First-principles data

formula, space group, system, measured, theory, remark, result
Al₂In₃N₈ScY₂, "Pm, No. 6", -, -, PBEsol, -, calculated electronic band gap 1.4 eV
hexagonal GST-147, "P-3m1, No. 164", "Bi(Sb) (site 1 of 2), site fraction 1/16", "GeSb4Te7 (amorphous): optical gap = 0.5 eV (film, optical transmission)", HSE06, -, calculated largest Eg near the Fermi energy 0.532 eV; calculated gap between the highest occupied and lowest unoccupied levels 0.532 eV
Al₅GaN₆, "P31m, No. 157", "neutral Va(N) (site 3 of 3), 36-atom simulation cell", -, LDA, -, total spin moment ms of the cell 0.999 μB; maximum spin magnetic moment on a single atom 0.322 μB
millerite (nickel monosulfide), -, "(11-20) slab, film thickness 18.8 Å", -, optB86b-vdW, -, WF 5.4 eV
HfMg₄N₄, "P-43m, No. 215", "neutral Mgᵢ, 36-atom supercell, elemental reference states", -, PBE, doubtful: it includes the strain energy of another functional's geometry, E_form -0.8 eV
NaSScTe, "R3m, No. 160", -, -, LDA, doubtful; without LO-TO splitting, ω_max(Γ) 303 cm⁻¹
AlGa₂InO₆, "R3, No. 146", "neutral Va(Al), 40-atom simulation cell", -, LAK, -, total spin moment ms of the cell 3 μB; maximum spin magnetic moment on a single atom 0.345 μB
Au₂ClI₅Rb₂, "Cm, No. 8", -, -, PET-OMat-S+D3(BJ) (machine-learned potential), -, average volume per atom 38 Å^3/atom
In2Hf2O7, C2/m, -, -, PBEsol, -, εs 11
GaIn₂N₃, "P3m1, No. 156", -, -, HSE06, -, calculated electronic band gap 1.0 eV
ordered Sn₀.₂Si₀.₈C, "P3m1, No. 156", "neutral Cᵢ, 30-atom simulation cell", -, SCAN, -, calculated largest Eg near the Fermi energy 0.732 eV; calculated gap between the highest occupied and lowest unoccupied levels 0.732 eV
orthorhombic germanium monosulfide, -, "2D form, 3-layer slab", GeS (Pnma): electron affinity = 4.11 eV (photoemission ionisation energy minus band gap), revPBE, -, electron affinity (EA) 3.4 eV
C₃Ta₂Ti, "P-3m1, No. 164", "(10-10) slab, film thickness 8.1 Å", -, PBEsol, -, WF 4.4 eV
wurtzite magnesium telluride, -, "(10-10) slab, film thickness 11.9 Å", -, r2SCAN+D4, -, surface energy 0.4 J m-2
CaNb₄O₁₆SrZr₂, "C2, No. 5", -, -, PBE, -, average volume per atom 12 Å^3/atom
CoPdTe₄, "P2/m, No. 10", -, -, r2SCAN, -, density of states N(E) averaged over approximately EF ± 0.4 eV 0.360 states/eV per atom
BrClCu, "Cm, No. 8", "2D form, 3-layer slab", -, PBE+D3(BJ), -, average nearest-neighbour interatomic distance 2.331 Å; thickness d from the bottommost to the topmost atom 14.40 Å; average interlayer distance d 5.762 Å
AsO₇SbSi, "P6₃, No. 173", -, -, r2SCAN, doubtful: the cell and its end members may not have kept one structure, enthalpy of mixing ΔH_mix from the P63/m end members SiSb₂O₇ and SiAs₂O₇ 16.99 meV atom⁻¹
CdCl2, R-3m, -, formation enthalpy = -391.5 kJ/mol (298 K), PBE+D3(BJ), -, ΔEf -1.2 eV atom⁻¹
lithium iron arsenide, "P4/nmm, No. 129", "neutral Va(As), 24-atom supercell, elemental reference states", -, PBEsol, doubtful, E_form 3.1 eV
GeSb₂SeTe₃, "R3m, No. 160", -, -, vdW-DF-cx, -, average volume per atom 30 Å^3/atom
As₂In₃P, "Imm2, No. 44", "neutral Va(In) (next to 3 As and 1 P), 30-atom supercell, elemental reference states", -, AM05, doubtful: it includes the strain energy of another functional's geometry, E_form 3.6 eV
C₆Si₅Sn, "P3m1, No. 156", "B(C) (site 1 of 6), site fraction 1/18", -, PBE, -, calculated largest Eg near the Fermi energy 1.015 eV; calculated gap between the highest occupied and lowest unoccupied levels 0.000 eV
FeNi, -, "thin film exposing the (101) face, approx. thickness: 10 Å, orientation: {111} (parent cubic basis), substitution: Ru for outermost Fe", -, r2SCAN, -, net magnetic moment μ 1.4 Bohr magnetons per atom
rutile magnesium fluoride, "P4₂/mnm, No. 136", -, volume = 10.73 Å³/atom (diffraction), PBEsol, -, average volume per atom 11 Å^3/atom
1T-titanium(IV) sulfide, "P-3m1, No. 164", -, -, optB88-vdW, -, density of states N(E) averaged over approximately EF ± 0.4 eV 0.202 states/eV per atom
cubic barium tin oxide, -, -, -, TPSS, doubtful: it includes the strain energy of another functional's geometry, ΔEf -2.3 eV atom⁻¹
Mg2SnS3, Immm, "neutral S vacancy (site 1 of 2), 30-atom cell, from the pure elements", -, PBE, doubtful: it includes the strain energy of another functional's geometry, E_form 2.9 eV
MoAl5, P-1, "neutral Mo vacancy, 36-atom cell", -, PBEsol, -, density of states N(E) averaged over approximately EF ± 0.4 eV 0.303 states/eV per atom
Ge2N2O, Cmc21, -, -, PBEsol, doubtful: it includes the strain energy of another functional's geometry, ΔEf -0.6 eV atom⁻¹
As₄CdGe₂Zn, "I-4, No. 82", -, -, PBE, -, average volume per atom 25 Å^3/atom
As₂Ga₃Sb, "P3m1, No. 156", "(11-20) slab, film thickness 8.2 Å", -, PBEsol, -, IP 4.8 eV